Task: estimate the PET-MAD-S 1.6 (machine-learned potential) result for Tl3AsSe3 [R3m].
Answer: mean atomic volume 30.5 Å³/atom
In the lab, Tl3AsSe3 (R3m) shows a volume of 28.50 Å³/atom (diffraction).

Q: What does DFT-PBE give for a (112̄0)-oriented surface of hexagonal TaInSe₂ [P6̄m2] (8.5 Å film) (remark: doubtful: it includes the strain energy of another functional's geometry)?
A: The surface energy is 0.83 J m⁻².

Q: What does MACE-MPA-0 (machine-learned potential) give for the (110) surface of zinc-blende GaN [F-43m] (4.8 Å film)?
A: The surface energy is 1.58 J m⁻².

Task: estimate the DFT-PBE result for cubic ZrNbF₆ [Fm3̄m] (remark: doubtful).
Answer: D(E) averaged from about 0.4 eV below to about 0.4 eV above E_F 0.835 states/eV per atom

Task: estimate the DFT-PBE result for rhombohedral BaPtZnGa [R3m] (remark: doubtful).
Answer: D(E) averaged from about 0.4 eV below to about 0.4 eV above E_F 0.496 states/eV per atom

Task: estimate the MS2 result for Al at a substitutional site (Al_Si) in elemental silicon-III (1 in 32) (remark: doubtful: it includes the strain energy of another functional's geometry).
Answer: substitution energy 0.59 eV

Task: estimate the DFT-PBE result for a (112̄0)-oriented surface of wurtzite boron nitride (7.6 Å film) (remark: doubtful: it includes the strain energy of another functional's geometry).
Answer: surface energy 2.20 J m⁻²

Q: What does r2SCAN+rVV10 give for a (110)-oriented surface of orthorhombic CrFeRh₂ [Pmmm] (4.2 Å film)?
A: The D(E) averaged from about 0.2 eV below to about 0.2 eV above E_F is 1.067 states/eV per atom, the DOS spin polarization near E_F is 17.78 % and the max. atomic spin moment m_s is 3.293 μ_B.

Task: estimate the PET-OMat-S+D3(BJ) (machine-learned potential) result for a neutral Sc-on-In antisite in Sc3InGa2N6 [P3m1] (48-atom cell, from the pure elements).
Answer: formation energy E_f -4.53 eV

Task: estimate the DFT (r2SCAN) result for Mo4Cr4CN7 [P3m1] (remark: doubtful).
Answer: enthalpy of formation -0.41 eV atom⁻¹

Task: estimate the DFT-PBE result for a (110)-oriented surface of tetragonal NbMoCr₂N₂ [P4mm] (8.5 Å film) (remark: doubtful).
Answer: mean nearest-neighbour distance 2.009 Å, film thickness measured between the outermost atomic centers 6.886 Å and minimum interatomic distance 1.925 Å

Q: What does PBE0@PBE give for Ag4IBr3 [Pm-3m]?
A: The theoretical band gap is 2.38 eV.
When AgBr0.75I0.25 (alloy, Fm-3m) is measured, the band gap is 2.45 eV (4.2 K, analysis of the indirect optical absorption edge).